DFT-PBE run on CTaV (space group P3m1, No. 156), (112̄0) facet, 4.5 Å thin film finished: work function = 3.7 eV
DFT-PBE run on Fe₃Ni₂ (space group R3̄m, No. 166), (0001) facet, 4.1 Å thin film finished: work function = 4.7 eV
revPBE run on titanium (Ti), (0001) slab, around 14 angstroms thick, outermost titanium swapped out for silver finished: work function = 3.6 eV
DFT (LDA) run on MoReS₄ (space group Pmma, No. 51), two-dimensional crystal, 2L finished: work function = 4.7 eV
DFT-r2SCAN run on C14 Mg₂Y, (101̄0) facet, 5.2 Å thin film finished: work function = 3.4 eV
DFT-PBE run on niobium nitride (NbN), (101̄0) slab, around 8 angstroms thick, outermost niobium swapped out for indium finished: work function = 3.9 eV
DFT-PBE run on dicopper antimonide (Cu₂Sb) (space group P4/nmm, No. 129), (001) facet, 6.2 Å thin film finished: work function = 4.8 eV
DFT-PBE run on hexagonal close-packed ruthenium, (101̄0) facet, 7.1 Å thin film finished: work function = 4.8 eV [expt.: work function 4.6 eV (single crystal, (10-10) face, recommended from several methods)]
DFT-r2SCAN run on AgAs₂NiSr (space group I4̄m2, No. 119), (100) facet, 8.5 Å thin film finished: work function = 3.8 eV
DFT-r2SCAN run on CoNiGeSi (space group P21/m), (010) surface, 9.7 Å film finished: work function = 4.7 eV
DFT-PBEsol run on B2 AgLi, (110) facet, 8.8 Å thin film finished: work function = 3.5 eV
DFT-PBE run on BiPd (space group P63/mmc), (11-20) surface, 4.3 Å film finished: work function = 3.7 eV
DFT-PBEsol run on Ge₂Si₄TaW₂ (space group Cm, No. 8), (010) facet, 6.9 Å thin film finished: work function = 4.4 eV
DFT (LDA) run on Heusler VMn2Al (space group Fm-3m), (110) surface, 8.2 Å film (remark: doubtful) finished: work function = 4.7 eV
DFT-PBEsol run on CoCu (space group P6₃/mmc, No. 194), (101̄0) facet, 6.4 Å thin film finished: work function = 4.9 eV
DFT-PBEsol run on IKPtS₆ (space group P312, No. 149), (112̄0) facet, 9.2 Å thin film finished: work function = 5.2 eV
DFT-PBE run on Co₂Fe₂Mn (space group C2/m, No. 12), (001) facet, 13.6 Å thin film finished: work function = 4.3 eV
DFT-r2SCAN run on half-Heusler NbRuSb, (110) facet, 10.9 Å thin film finished: work function = 4.2 eV
DFT-PBEsol run on Cu₂Ge₂HfTi (space group I4mm, No. 107), (100) facet, 5.5 Å thin film finished: work function = 4.2 eV
AM05 run on MnP-type platinum monogermanide, (001) facet, 6.0 Å thin film finished: work function = 4.6 eV
DFT-PBE run on NiCdSb4 (space group P21/c), (001) surface, 13.3 Å film finished: work function = 4.1 eV
r2SCAN+rVV10 run on HfS₂Se₂Sn (space group P2/m, No. 10), two-dimensional crystal, 3L finished: work function = 6.3 eV
DFT (LDA) run on manganese telluride (MnTe) (space group P6₃/mmc, No. 194), (112̄0) facet, 8.1 Å thin film finished: work function = 4.6 eV [expt.: MnTe (P63mc): work function 4.2 eV (film, UPS)]
DFT-PBEsol run on fcc cobalt, (111) facet, 4.0 Å thin film (remark: doubtful) finished: work function = 4.3 eV [expt.: Co (fcc, Fm-3m): work function 5 eV]